Compound  Space group  Case  Functional  Remark  Result  experiment
thorium dodecaboride (ThB$_{12}$)  Fm$\bar{3}$m  (001) slab, thickness t = 11.3 Å  SevenNet-0 (machine-learned potential)  -  γ$_{surf}$ 2.02 J/m²  -
Mg  Fm-3m  Li substituting for Mg, 1 in 27  DFT (PBEsol)  -  substitutional energy -0.06 eV  -
NiAs-type chromium antimonide  -  -  DFT (PBE)  -  density of states within about 0.2 eV of the Fermi energy 0.515 states/eV per atom; Fermi velocity averaged over the Fermi surface 4.977 10⁵ m/s; spin polarization around the Fermi energy 30.28 %; maximum local spin moment 3.160 Bohr magnetons  ordered moment = 3.2 μB (for Cr, give or take 0.4, at 25 K, by polarised neutron diffraction, on a single crystal)
spinel zinc indate  Fd$\bar{3}$m  neutral $\mathrm{V_{In}}$ center, supercell of 28 atoms  DFT (PBE)  -  total magnetic moment per cell 3 Bohr magnetons; maximum local spin moment 0.371 Bohr magnetons  -
LaMo6S8  R-3  neutral La interstitial, 30-atom cell, from the pure elements  SevenNet-l3i5 (machine-learned potential)  -  formation energy E$_f$ -0.61 eV  -
WSSe  P$\bar{3}$m1  isolated sheet, 3L  PBE0@PBE  -  computed bandgap 2.15 eV  WSSe (P3m1): optical gap = 1.84 eV (film, 1 layer, photoluminescence band centre)
TiWO$_5$  Pmn2$_1$  -  DFT (PBEsol)  -  Voigt–Reuss–Hill shear modulus 53.63 GPa; Young's modulus E in the Hill approximation 143.9 GPa  -
rutile GeO2  P42/mnm  (110) surface, 9.4 Å film  PBEsol+D3(BJ)  -  electron affinity (EA) 6.37 eV  -
In$_2$AlAs$_2$Sb  P3m1  (11$\bar{2}$0) slab, thickness t = 8.7 Å  MACE-MPA-0 (machine-learned potential)  -  γ$_{surf}$ 0.46 J/m²  -
cubic barium stannate  -  -  r2SCAN meta-GGA  -  v$_L$ (polycrystal) 6.426 km s⁻¹; transverse wave speed c$_T$ in a polycrystalline solid 3.790 km s⁻¹; Debye temperature from elastic wave velocities 517.0 K  longitudinal speed of sound = 6373 m/s (cubic, ceramic, about 95% dense, ultrasonic pulse-echo), transverse speed of sound = 3814 m/s (cubic, ceramic, about 95% dense, ultrasonic pulse-echo), Debye temperature = 522 K (cubic, ceramic, from elastic constants, about 95% dense, ultrasonic pulse-echo)
CuBi  P63/mmc  (10-10) surface, 3.8 Å film  DFT (PBEsol)  -  γ$_{surf}$ 0.45 J/m²  -
ordered Mg$_{0.8}$Zn$_{0.2}$O  C2/m  (100) slab, thickness t = 12.9 Å  DFT (PBEsol)  -  γ$_{surf}$ 3.09 J/m²  -
BaTiO3  Pm  neutral Ba interstitial, 30-atom cell, from the pure elements  MACE-MPA-0 (machine-learned potential)  -  formation energy E$_f$ 8.07 eV  -
ordered GaSe$_{0.5}$S$_{0.5}$  P3m1  isolated sheet, 2L  PBE+D3(BJ)  -  cleaving energy 0.30 J/m²  -
BaSrZrSnO$_6$  F$\bar{4}$3m  -  MACE-MPA-0 (machine-learned potential)  doubtful: the cell and its end members may not have kept one structure  formation energy referenced to the Fm$\bar{3}$m phases of Ba$_2$ZrSnO$_6$ and Sr$_2$ZrSnO$_6$ 4.012 meV per atom  -
CsRb$_2$Sn$_3$Br$_9$  P$\bar{3}$m1  -  DFT (PBE)  -  electron band mass 0.13 m_e  -
ordered Hf$_{0.5}$Zr$_{0.5}$O$_2$  Pmmn  -  DFT (PBE)  -  volume 11.4 A^3/atom  -
Zr2Pt3S3Se7  P3m1  neutral Zr vacancy (next to 6 Se), 45-atom cell  DFT-LDA  -  density of states within about 0.4 eV of the Fermi energy 0.308 states/eV per atom  -
rutile-type calcium bromide  P4$_2$/mnm  (001) slab, thickness t = 11.0 Å  HSE06 hybrid DFT  -  computed bandgap 5.24 eV  -
C16 Zr$_2$Fe  -  -  r2SCAN meta-GGA  -  cell parameter a 6.222 Å; length of lattice vector c 5.750 Å; theoretical density 7.110 g/cc; mean nearest-neighbour (NN) spacing 2.697 Å; smallest interatomic separation 2.697 Å  a = 6.385, c = 5.596 Å (Al2Cu type)
AuBe  P213  (001) surface, 11.6 Å film  PBE+SOC  -  density of states within about 0.2 eV of the Fermi energy 0.215 states/eV per atom  -
rocksalt lithium chloride  Fm$\bar{3}$m  (110) slab, thickness t = 3.6 Å  DFT (PBEsol)  -  computed minimum vertical band gap 5.258 eV  bulk LiCl (rock-salt, Fm-3m): band gap = 9.5 eV (approximate)
InSbTe$_3$  C2/m  -  PBE+D3(BJ)  -  volume 30.8 A^3/atom  -
carbon (C)  Fmmm  isolated sheet, 2L  rev-vdW-DF2  -  cleaving energy 0.41 J/m²  -
hafnium diselenide (HfSe$_2$)  -  isolated sheet  DFT (PBE)  -  electron affinity (EA) 4.94 eV  -
B1 barium telluride  -  -  r2SCAN0  -  computed bandgap 3.18 eV  -
ZnIn6GeN8  P3m1  neutral N vacancy (site 3 of 4), 32-atom cell, from the pure elements  DFT (PBE)  -  formation energy E$_f$ 0.69 eV  -
Hf$_2$TiS$_6$  C2/m  neutral $\mathrm{V_{S}}$ center (next to 1 Hf and 2 Ti), supercell of 27 atoms  HSE06 hybrid DFT  doubtful  computed largest eigenvalue gap in the neighborhood of the Fermi level 0.782 eV  -
Na$_2$HCl  -  film, in (11$\bar{2}$0) orientation,, ~7 Å slab cut parallel to {110} of the cubic parent structure, with I occupying the outermost Cl sites  HSEsol  -  electron affinity (EA) 1.77 eV  -
nickel oxide (NiO)  Fm$\bar{3}$m  (110) slab, thickness t = 4.5 Å  optB86b-vdW  not the ground state; doubtful  total magnetic moment per atom 0.06 μB per atom  -
CaZn2Sb2  P-3m1  (10-11) surface, 13.8 Å film  r2SCAN meta-GGA  -  electron affinity (EA) 3.52 eV  -
zinc thiochromite (ZnCr$_2$S$_4$)  I4$_1$/amd  $\mathrm{Sb_{S}}$ center, on 1 of 16 sublattice sites  r2SCAN meta-GGA  -  total magnetic moment per cell 23 Bohr magnetons; maximum local spin moment 2.805 Bohr magnetons  -